Computed values

Q: What does LDA give for a neutral vacant W site in VW (Pm3̄m, cubic) (periodic cell with 32 atoms)?
A: The average DOS within approximately ±0.4 eV of the Fermi level is 0.919 states/eV per atom.

Task: estimate the PBEsol result for Ti₂VAu (P4₂/mmc, tetragonal).
Answer: average DOS within approximately ±0.4 eV of the Fermi level 1.012 states/eV per atom

Task: estimate the PET-OMat-S (machine-learned potential) result for MgScGa (Pnma, orthorhombic).
Answer: formation energy -0.4 eV/atom

Q: What does r²SCAN give for a neutral As vacancy (next to 3 Al and 3 In) in In3AlAs4 (R-3m) (32-atom cell, from the pure elements)?
A: The formation energy E_f is 0.4 eV.

Task: estimate the PBEsol result for Se substituting for Cl (site 2 of 2) in TlCdCl₃ (Imma, orthorhombic) (1 in every 18 substituted).
Answer: net spin magnetization integrated over the cell 1 Bohr magnetons and highest spin magnetic moment among all atomic sites 0.435 Bohr magnetons

Q: What does PBEsol give for Li substituting for Pd (site 2 of 3) in Fe₆CoPd₃Ni₂ (P4mm, tetragonal) (8.33% Li substitution)?
A: The average DOS within approximately ±0.4 eV of the Fermi level is 0.875 states/eV per atom, the spin polarization ratio near the Fermi energy is -51.25 % and the highest spin magnetic moment among all atomic sites is 2.857 Bohr magnetons.

Task: estimate the r2SCAN+SOC result for a neutral vacant P site (site 2 of 2) in Sc₅ZrP₆ (C2/m, monoclinic) (periodic cell with 36 atoms).
Answer: average DOS within approximately ±0.4 eV of the Fermi level 0.262 states/eV per atom

Q: What does HSE06 give for Ge substituting for Sb in KMgSbCl₆ (P312, trigonal) (16.7% Ge substitution)?
A: The a is 6.700 Å, the unit-cell edge length c is 6.959 Å, the avg. dopant–NN distance (6 neighbors) is 2.474 Å and the volumetric strain based on volume per atom is -1.201 %.

Task: estimate the DD-PBE0 result for a neutral vacant Th site in Rb₂ThCl₂I₄ (C2/m, monoclinic) (periodic cell with 36 atoms).
Answer: calculated width of the largest electronic gap close to EF 3.792 eV and calculated ε(lowest unoccupied) − ε(highest occupied) 3.792 eV

Task: estimate the HSE06 result for the (100) surface of AgCd2GaO4 (I-42m) (10.2 Å film).
Answer: calculated VBM–CBM gap 1.5 eV

Task: estimate the r²SCAN result for Pd substituting for Co in Ru6CoAg (P4/mmm) (1 in 4).
Answer: substitution energy 0.2 eV

Task: estimate the PET-OMat-S (machine-learned potential) result for A15 Nb₃Ga.
Answer: volume 17 Å³/atom
As measured, it has a volume of 17.21 Å³/atom (diffraction).

Q: What does HSE12 give for the (010) surface of FeCr2Se4 (C2/m) (7.2 Å film)?
A: The net spin moment is 1.4 Bohr magnetons per atom.

Q: What does r2SCAN+rVV10 give for Fe substituting for Co in CoPtGe₂ (P2₁/m, monoclinic) (1 in every 8 substituted)?
A: The substitution energy is 0.7 eV.

Task: estimate the MACE-MPA-0 (machine-learned potential) result for VMoSn₃Te₁₀ (Cm, monoclinic).
Answer: formation energy -0.2 eV/atom

Q: What does PBEsol give for a (010)-oriented surface of YbFeGe (C2/m, monoclinic) (6.1 Å thick film)?
A: The spin polarization ratio near the Fermi energy is -31.87 % and the highest spin magnetic moment among all atomic sites is 1.812 Bohr magnetons.

Q: What does HSE06 give for Cl substituting for Te (next to 3 In) in AgIn₂Te₃I (Cm, monoclinic) (5.56% Cl substitution)?
A: The calculated width of the largest electronic gap close to EF is 0.920 eV and the calculated ε(lowest unoccupied) − ε(highest occupied) is 0.000 eV.

Q: What does r²SCAN give for a neutral vacant N site (4-fold site) in Al₃NP₂ (P3m1, trigonal) (periodic cell with 36 atoms)?
A: The net spin magnetization integrated over the cell is 1.001 Bohr magnetons and the highest spin magnetic moment among all atomic sites is 0.054 Bohr magnetons.

Task: estimate the HSE06 result for the (10-10) surface of MgFe2 (P63/mmc) (4.1 Å film).
Answer: work function Φ 3.6 eV

Task: estimate the PBEsol result for Rh₃Pt₅ (I4/mmm, tetragonal).
Answer: formation energy 0.0 eV/atom

Q: What does PBEsol give for a (001)-oriented surface of Rh₃Ni₄ (I4/mmm, tetragonal) (12.2 Å thick film)?
A: The net spin moment is 0.7 Bohr magnetons per atom.

Q: What does OFR2 give for Ga substituting for Si (next to 1 Si, 5 Ti and 3 Zr) in Zr₂Ti₃Si₄ (P2₁/c, monoclinic) (1 in every 16 substituted)?
A: The average DOS within approximately ±0.4 eV of the Fermi level is 0.650 states/eV per atom.

Q: What does HSE06+D3 give for Sc2CF2 (P-3m1) (remark: doubtful: two programs disagree under rVV10)?
A: The unit-cell edge length c is 6.768 Å.

Task: estimate the LDA result for the (001) surface of CaBi2O4 (C2/m) (18.3 Å film).
Answer: ionisation energy 5.9 eV